Simulation summary

HSE06 hybrid DFT gives V₂ZrSiC₄ (P3m1) (remark: doubtful: it includes the strain energy of another functional's geometry) a ΔEf of -0.03 eV atom⁻¹.
RPA@r²SCAN gives MgZr3N4 (I4/mmm) a ΔEf of -1.70 eV atom⁻¹.
r2SCAN meta-GGA gives NiTi (R3̄m) a ΔEf of -0.07 eV atom⁻¹. Experiment gives NiTi (phase not stated) a formation enthalpy of -67 kJ/mol (298 K).
vdW-DF-cx gives SnCoBr₆ (R3̄) (remark: doubtful: it includes the strain energy of another functional's geometry) a ΔEf of -0.71 eV atom⁻¹.
MACE-MPA-0 (machine-learned potential) predicts that Al₇Ag₅ (Amm2) has a ΔEf of -0.04 eV atom⁻¹.
vdW-DF3-opt2 gives Pb₂SnLa₆ (Amm2) (remark: doubtful: it includes the strain energy of another functional's geometry) a ΔEf of -0.52 eV atom⁻¹.
DFT (PBEsol) predicts that NiCaO₂ (P4/mmm) has a ΔEf of -1.94 eV atom⁻¹.
BLYP predicts that Cu3SbS4 (Amm2) (Ima2 order) (remark: doubtful: it includes the strain energy of another functional's geometry) has a ΔEf of -0.16 eV atom⁻¹. As measured, Cu3SbS4 (I-42m) has a formation enthalpy of -0.321 eV/atom (powder, 298 K, EMF).
rev-vdW-DF2 gives Ba2AuNiSb2 (P-6m2) (remark: doubtful: it includes the strain energy of another functional's geometry) a ΔEf of -0.77 eV atom⁻¹.
DFT (PBEsol) gives InCu₂TlCl₆ (R3̄) a ΔEf of -0.82 eV atom⁻¹.
r²SCAN+rVV10 gives AlNi₃Mn₂S₈ (R3̄m) a ΔEf of -0.82 eV atom⁻¹.
PET-MAD-S 1.6 (machine-learned potential) gives PbCdSn2Se4 (Cmme) a ΔEf of -0.52 eV atom⁻¹.